Calculated properties

1. trigonal ordered CdTe0.2S0.8 (No. 156): DFT-HSE06 calculated direct band gap 0.56 eV [experimental value: CdTe0.2S0.8 (alloy, wurtzite, P63mc): optical gap = 2.0 eV (film, direct allowed transition, optical transmission)]
2. trigonal CaCd2P2 (No. 164): DFT-HSE06 calculated direct band gap 1.60 eV, calculated band gap including spin-orbit coupling 1.58 eV [experimental value: band gap = 1.58 eV (powder, photoluminescence)]
3. arsenopyrite-type RuSbS: DFT-HSE06 calculated direct band gap 1.74 eV, calculated band gap including spin-orbit coupling 1.50 eV
4. Ca3Ga2O6 (I4/mmm): DFT-HSE06 calculated direct band gap 4.18 eV, calculated band gap including spin-orbit coupling 3.29 eV, mass density 4.382 g/cm3, energy relative to competing phases 86 meV atom⁻¹